## tetragonal InAl2P3 (I-4m2)
r²SCAN results
V/N: 22.1 Å³/atom

## Be3ZnS3Se (P3m1)
MACE-MPA-0 (machine-learned potential) results
lowest zone-centre optic mode frequency (negative when imaginary): 76.01 1/cm

## rhombohedral Mo3WSe12 (R-3)
GGA-PBEsol results
V/N: 21.3 Å³/atom

## orthorhombic CuNCO (Cmcm)
evGW0@PBEsol results
computed minimum direct energy gap: 4.008 eV

## K2AgSb (Cmcm), -1.5% uniaxial strain along [100]
B3PW91 results
computed minimum direct energy gap: 2.383 eV
strain energy per atom: 0.935 meV/atom
σ (uniaxial, tension positive): -0.553 GPa

## cubic HfCuSn (F-43m)
optB88-vdW results
lowest zone-centre optic mode frequency (negative when imaginary): 149.6 1/cm

## Li2O (Fm-3m), -4.5% biaxial strain in the (110) plane, other dimensions held
GGA-PBEsol results
strain energy per atom: 26.34 meV/atom
mean in-plane stress (negative in compression): -11.94 GPa

## CsMg2Hg2As3 (Pmmm)
GGA-PBEsol results
shear modulus (VRH average): 17.30 GPa
Young's modulus (Voigt–Reuss–Hill average): 43.57 GPa
Poisson's ratio (Voigt–Reuss–Hill average): 0.260
longitudinal sound velocity v_l (polycrystalline): 2.900 km s⁻¹
S-wave velocity of the polycrystalline material: 1.653 km s⁻¹
Debye temperature from elastic constants: 183.5 K

## Li2InAlSeS3 (P1), -1.6% biaxial strain in the (001) plane
PET-MAD-S 1.6 (machine-learned potential) results
V/N: 21.8 Å³/atom

## Ag3AsS4 (I-42m)
r²SCAN results
a-axis lattice constant: 5.726 angstrom
length of lattice vector c: 11.10 angstrom
D_calc: 4.808 g/cm3
average nearest-neighbor distance ⟨d_NN⟩: 2.333 angstrom

## rhombohedral Nb2AlN (R-3m)
r²SCAN results
V/N: 14.1 Å³/atom

## BaCuBSe3 (C2/m)
MACE-MPA-0 (machine-learned potential) results
formation energy per atom: -0.75 eV atom⁻¹

## ThCr2Si2-type GdIr2Si2
r²SCAN results
DOS within ~0.4 eV of E_F: 0.298 states/eV per atom
largest atomic spin magnetic moment: 7.162 μB

## AlIn3Te8 (C2/m), on the lattice of AlIn3Se8
rVV10 results
DOS within ~0.4 eV of E_F: 0.527 states/eV per atom

## Sn2Si (C2/m)
GFN1-xTB (tight binding) results
V/N: 28.9 Å³/atom

## Zn2Si (Fm-3m)
HISS results
lowest zone-centre optic mode frequency (negative when imaginary): 141.2 1/cm

## cubic TiPtCuAl (F-43m), on the lattice of TiNiCuAl
r²SCAN+rVV10 results
DOS within ~0.2 eV of E_F: 0.295 states/eV per atom
⟨v_F⟩: 2.566 10⁵ m/s

## CrAu5 (P4/mmm)
r²SCAN results
remark: not the ground state
D_calc: 16.63 g/cm3
average nearest-neighbor distance ⟨d_NN⟩: 2.849 angstrom
a-axis lattice constant: 2.944 angstrom
length of lattice vector c: 11.94 angstrom
mean distance between the gold site and the 12 closest atoms: 2.915 angstrom

## TaPd2 (Immm), -1.5% biaxial strain in the (100) plane
r²SCAN+rVV10 results
V/N: 15.2 Å³/atom
expt.: unstrained TaPd2 (Immm): volume = 15.36 Å³/atom (diffraction)

## orthorhombic SrMnRhAs2 (F222)
GGA-PBEsol results
formation energy per atom: -0.69 eV atom⁻¹

## rhombohedral LiK2BiCl6 (R3)
GGA-PBEsol results
V/N: 27.2 Å³/atom

## trigonal Ca2LaS3 (P-3m1)
r²SCAN results
computed band gap: 0.00 eV

## orthorhombic MgZrCo (Cmcm), at 6 GPa
HSE results
computed band gap: 0.00 eV

## monoclinic GeSi3C3Sn (Pm)
PET-OMAD-S (machine-learned potential) results
formation energy per atom: 0.23 eV atom⁻¹

## orthorhombic TaCo (Cmcm)
MACE-MPA-0 (machine-learned potential) results
V/N: 14.2 Å³/atom

## Ta6TeS3 (Amm2)
SevenNet-l3i5 (machine-learned potential) results
remark: doubtful: it includes the strain energy of another functional's geometry
formation energy per atom: -0.59 eV atom⁻¹

## MgCd3STe3 (Pm)
LAK results
computed band gap: 1.10 eV

## rhombohedral SrIrGe2 (R-3m)
WC results
DOS within ~0.2 eV of E_F: 0.601 states/eV per atom
⟨v_F⟩: 4.031 10⁵ m/s

## monoclinic Y4In3GaSe2 (Pm)
GGA-PBEsol results
bulk modulus K: 70 GPa

## rhombohedral In3GaTe2Se2 (R3m)
MVS results
harmonic average of the effective mass of holes over crystal directions: 0.347 m_e

## tetragonal MgHg4S3Te2 (I-4m2)
r²SCAN results
formation energy per atom: -0.36 eV atom⁻¹

## tetragonal AgIn2AsSe2 (I-4m2)
GGA-PBEsol results
remark: without LO-TO splitting
highest Γ-point phonon frequency: 216 1/cm